| Formula | Space group | Case | measured | Functional | Remark | Result |
|---|---|---|---|---|---|---|
| B1 lead sulphide | - | - | highest zone-centre phonon 65 cm⁻¹ (at 300 K) | DFT (r2SCAN) | without LO-TO splitting | top optical phonon 42 cm⁻¹ |
| AuLi₃ | Fm-3m, No. 225 | - | - | DFT-PBE | without LO-TO splitting | top optical phonon 364 cm⁻¹ |
| Ga5AlP3As3 | Pm | +2.4% biaxial strain in the (010) plane | - | PET-OMAD-S+D3(BJ) (machine-learned potential) | - | energy relative to the unstrained cell 11.46 meV/atom; mean in-plane stress, positive in tension 3.622 GPa |
| VMnNaF₆ | P4₂nm, No. 102 | (001) in-plane biaxial strain of +0.5% | - | DFT (r2SCAN) | - | net moment 0.78 μB per atom |
| 4H-SiC | P63mc | - | SiC (R3m): volume 10.35 Å³/atom (diffraction) | DFT-PBE | - | volume 10.5 Å³ per atom |
| Co₉HfTaTi | P4mm, No. 99 | - | - | SevenNet-0 (machine-learned potential) | - | lowest optical phonon at the zone centre (negative if imaginary) 73.11 cm⁻¹ |
| Zn₂AuIrGe₂ | R3m, No. 160 | - | - | DFT (LDA) | - | density of states within about 0.2 eV of the Fermi level 0.397 states/eV per atom |
| WTa | Cmmm, No. 65 | - | - | DFT-PBEsol | - | density of states within about 0.2 eV of the Fermi level 0.749 states/eV per atom; mean Fermi velocity 6.410 10⁵ m/s |
| CoNiC₂O₆ | R-3, No. 148 | - | - | PET-OMat-S (machine-learned potential) | - | shear modulus (Hill average) 65.68 GPa; Young's modulus (Hill average) 167.0 GPa; elastic constant C11 265.6 GPa; elastic constant C12 88.97 GPa; elastic constant C13 67.64 GPa; elastic constant C33 158.2 GPa |
| Pd₃FeB₄ | Pm, No. 6 | - | - | DFT-PBEsol | - | energy of formation -0.14 eV per atom |
| Al₃As₂Sb | I-4m2, No. 119 | -1.5% axial strain in the [001] direction | - | DFT-PBE | - | calculated band gap 1.14 eV |
| ZnCdSSe | P3m1, No. 156 | under biaxial strain of +1% in the (0001) plane, other dimensions fixed | - | DFT-PBE | without LO-TO splitting | top optical phonon 273 cm⁻¹ |
| sodium zinc antimonide (NaZnSb) | P4/nmm, No. 129 | - | a = 4.42, c = 7.478 Å (tetragonal PbClF (Cu2Sb) type, single crystal, 173 K, single-crystal X-ray diffraction) | DFT (r2SCAN) | - | lattice constant a 4.427 Å; lattice constant c 7.427 Å; density 4.795 g/cm³; mean distance to the nearest neighbour 2.919 Å |
| EuZnSn | Immm | - | - | DFT-PBEsol | - | density of states within about 0.2 eV of the Fermi level 1.422 states/eV per atom; spin polarisation near the Fermi level 79.31 %; largest spin moment on one atom 6.560 μB |
| 2H-tungsten diselenide | - | under biaxial strain of +1.5% in the (0001) plane, other dimensions fixed | unstrained WSe2 (P63/mmc): band gap 1.2 eV (indirect) | PBE0 | - | calculated band gap 2.16 eV |
| Ni₃Fe₁₃ | P4/mmm, No. 123 | - | - | DFT-PBEsol | - | energy of formation 0.04 eV per atom |